| formula | space group | system | theory | remark | result | measured |
|---|---|---|---|---|---|---|
| calcite-type zinc(II) carbonate | - | (0001)-plane biaxial strain: +0.5% | PBEsol | - | volume 9 Å³ per atom | unstrained ZnCO3 (R-3c): volume 9.39 Å³/atom (diffraction) |
| TiMo2ReS8 | P3m1 | - | LDA | doubtful | density of states within about 0.4 eV of the Fermi level 0.317 states/eV per atom | - |
| InGa3N4 | Amm2 | (010)-plane biaxial strain: -1% | PBE | - | volume 13 Å³ per atom | - |
| HfTiO4 | P21/c | - | PBEsol | - | volume 11 Å³ per atom | - |
| CdCl2 | P-3m1 | - | r2SCAN0 | - | calculated band gap 6.0 eV | CdCl2 (phase not stated): band gap 6.7 eV (35 K, approximate, onset of interband transition above exciton peak, reflectance) |
| LuNi5 | P6/mmm | +1.12% [0001]/[11-20] shear strain | PBE | - | net moment 0.3 μB per atom | - |
| LaSbTe | P4/nmm | - | PBE | - | calculated band gap 0.0 eV | - |
| Hf3ZrTi4Si8 | Pm | - | r2SCAN+SOC | doubtful: the average over energy may be far from the value at the Fermi level itself, and can even change the other way | density of states within about 0.4 eV of the Fermi level 0.327 states/eV per atom | - |